At the DFT (PBEsol) level, Cr2VAs2I2 (C2/m) shows a density of states within about 0.2 eV of the Fermi level of 0.402 states/eV per atom, a spin polarisation near the Fermi level of 45.46 % and a largest spin moment on one atom of 2.925 μB. According to HSEsol, RbMgBO3 (P63/mmc, hexagonal) has a calculated widest gap near the Fermi level of 5.909 eV and a calculated gap between filled and empty levels of 5.909 eV. At the DFT (PBE) level, Ga6AsP2Sb3(10-10) (P31m, trigonal) (18.7 Å film) shows an electron affinity of 4.24 eV. According to DFT (PBE), Nb2CN (C2/m, monoclinic) has a formation energy of -0.82 eV per atom. According to DFT (PBE), ordered Zr0.5Ti0.5C(11-20) (R-3m, rhombohedral) (9.6 Å film) has a density of states within about 0.2 eV of the Fermi level of 0.366 states/eV per atom. According to DFT (PBE), HfO2 (P42/nmc) has a calculated band gap of 4.65 eV. As measured, HfO2 (phase not stated) has a band gap of 6.0 eV. According to GW (G₀W₀@PBEsol), Tl2ScAlF8 (I4/mmm, tetragonal) has a calculated band gap of 6.87 eV. At the PBE+D3(BJ) level, vacancy-ordered double perovskite Rb2TeBr6 (Fm-3m) shows a calculated widest gap near the Fermi level of 1.943 eV and a calculated gap between filled and empty levels of 1.943 eV. Measurements on it find an optical gap of 2.07 eV (powder, UV-visible absorption edge). According to PET-MAD-S 1.6 (machine-learned potential), Hg3STe2(11-20) (P3m1, trigonal) (6.7 Å film) has a surface energy of 0.18 J/m². According to PET-OMat-S (machine-learned potential), AlSc2N3 (C2/m, monoclinic) has a bulk modulus of 206 GPa. At the rev-vdW-DF2 level, V substituting for W in WTaSeTe3 (P3m1) (1 in 4) shows a substitution energy of -0.67 eV. At the MACE-MPA-0 (machine-learned potential) level, Li2MnFeV2O8 (C2/m, monoclinic) shows a volume of 11.9 Å³ per atom. According to B3LYP, bismuth oxyselenide (I4/mmm, tetragonal) has a calculated band gap of 1.53 eV. At the BLYP level, the (001) surface of CrTe (Fm-3m) (8.6 Å film) shows a density of states within about 0.2 eV of the Fermi level of 0.384 states/eV per atom, a spin polarisation near the Fermi level of 93.32 % and a largest spin moment on one atom of 3.795 μB. At the PBE+D3 level, Ga_Al^{×} (site 2 of 2) in GaAl2Sb3 (P3m1, trigonal) (24-atom cell, from the pure elements) (remark: doubtful: it includes the strain energy of another functional's geometry) shows a formation energy of 0.01 eV. According to PW91, KCoMnAs2(100) (I-4m2, tetragonal) (7.6 Å film) has a density of states within about 0.2 eV of the Fermi level of 0.377 states/eV per atom, a spin polarisation near the Fermi level of 9.22 % and a largest spin moment on one atom of 3.415 μB.